Computed values

[rVV10] hematite (ferric oxide): isotropic shear modulus = 68.2 GPa, isotropic Young's modulus = 180 GPa, isotropic Poisson's ratio = 0.322, elastic constant C11 = 278 GPa, elastic constant C12 = 133 GPa, elastic constant C13 = 111 GPa; vs experimental value: shear modulus 91 GPa, Young's modulus 275 GPa (hematite), Poisson's ratio 0.28 (hematite, isotropic polycrystalline average), C11 355.9 GPa (single crystal, 298 K, ultrasonic)
[r2SCAN+D3] tausonite (strontium titanate): isotropic shear modulus = 126 GPa, isotropic Young's modulus = 310 GPa, isotropic Poisson's ratio = 0.234, elastic constant C11 = 364 GPa, elastic constant C12 = 109 GPa, elastic constant C13 = 109 GPa; vs experimental value: shear modulus 115 GPa, Young's modulus 285 GPa, Poisson's ratio 0.226 (perovskite, cubic, 298 K, Hill average of single-crystal constants, ultrasonic pulse), C11 322 GPa (cubic perovskite, resonant ultrasound spectroscopy), C12 102 GPa (cubic perovskite, single crystal, 300 K, resonant ultrasound spectroscopy)
[vdW-DF2] alpha-tungsten disilicide: isotropic shear modulus = 161 GPa, isotropic Young's modulus = 371 GPa, isotropic Poisson's ratio = 0.149, elastic constant C11 = 357 GPa, elastic constant C12 = 81.8 GPa, elastic constant C13 = 68.5 GPa; vs experimental value: shear modulus 204 GPa, Young's modulus 468 GPa, Poisson's ratio 0.15 (single crystal, ultrasonic pulse echo at room temperature), C11 442.8 GPa, C12 121.7 GPa, C13 81 GPa
[optB88-vdW] calcite-type cadmium carbonate: isotropic shear modulus = 34.4 GPa, isotropic Young's modulus = 92.4 GPa, isotropic Poisson's ratio = 0.345, elastic constant C11 = 182 GPa, elastic constant C12 = 94.4 GPa, elastic constant C13 = 76.0 GPa
[r2SCAN+D4] cubic indium oxide: isotropic shear modulus = 64.9 GPa, isotropic Young's modulus = 173 GPa, isotropic Poisson's ratio = 0.333, elastic constant C11 = 256 GPa, elastic constant C12 = 130 GPa, elastic constant C13 = 130 GPa; vs experimental value: In2O3 (phase not stated): Young's modulus 160.03 GPa (film, 298 K, crystallised by plasma bombardment at -800 V bias, on glass, 30 nm indentation depth, nanoindentation)
[r2SCAN] diamond cubic Si (space group Fd-3m): isotropic shear modulus = 68.5 GPa, isotropic Young's modulus = 166 GPa, isotropic Poisson's ratio = 0.214, elastic constant C11 = 168 GPa, elastic constant C12 = 61.5 GPa, elastic constant C13 = 61.5 GPa; vs experimental value: shear modulus 64.1 GPa, Young's modulus 160 GPa (roughly), Poisson's ratio 0.28 (diamond cubic, 300 K, (100) orientation), C11 167.5 GPa (diamond), C12 64 GPa (cubic, single crystal, 298 K, adiabatic), C13 67.4 GPa (single crystal, sample axes, axes 1 and 2 not cube axes, laser ultrasonics group velocity)
[revPBE] hcp magnesium (space group P63/mmc, no. 194): isotropic shear modulus = 17.9 GPa, isotropic Young's modulus = 45.7 GPa, isotropic Poisson's ratio = 0.280, elastic constant C11 = 59.2 GPa, elastic constant C12 = 25.4 GPa, elastic constant C13 = 20.2 GPa; vs experimental value: shear modulus 17 GPa (298 K, annealed), Young's modulus 45 GPa (hcp, 298 K), Poisson's ratio 0.29 (polycrystal, 295 K), C11 59.3 GPa (single crystal), C12 26.2 GPa (hexagonal, single crystal, 293 K, ultrasonic), C13 21.7 GPa
[BEEF-vdW] spinel MnFe2O4 (space group Fd-3m): isotropic shear modulus = 53.0 GPa, isotropic Young's modulus = 142 GPa, isotropic Poisson's ratio = 0.335, elastic constant C11 = 190 GPa, elastic constant C12 = 119 GPa, elastic constant C13 = 119 GPa
[LDA] antifluorite Mg2Ge (space group Fm-3m): isotropic shear modulus = 47.6 GPa, isotropic Young's modulus = 111 GPa, isotropic Poisson's ratio = 0.171, elastic constant C11 = 120 GPa, elastic constant C12 = 24.6 GPa, elastic constant C13 = 24.6 GPa; vs experimental value: shear modulus 46.9 GPa (single crystal, isotropic average of measured single-crystal elastic constants), C11 117.9 GPa, C12 23 GPa (single crystal, 298 K, adiabatic)
[optB88-vdW] stibnite antimony trisulfide: isotropic shear modulus = 15.1 GPa, isotropic Young's modulus = 38.5 GPa, isotropic Poisson's ratio = 0.278, elastic constant C11 = 32.1 GPa, elastic constant C12 = 17.4 GPa, elastic constant C13 = 15.1 GPa
[HSE06+D3] bismuth zinc oxyborate (space group Pba2, no. 32): isotropic shear modulus = 51.9 GPa, isotropic Young's modulus = 135 GPa, isotropic Poisson's ratio = 0.298, elastic constant C11 = 182 GPa, elastic constant C12 = 72.4 GPa, elastic constant C13 = 77.5 GPa
[PBEsol] gadolinium orthoferrite perovskite: isotropic shear modulus = 72.0 GPa, isotropic Young's modulus = 191 GPa, isotropic Poisson's ratio = 0.324, elastic constant C11 = 271 GPa, elastic constant C12 = 151 GPa, elastic constant C13 = 139 GPa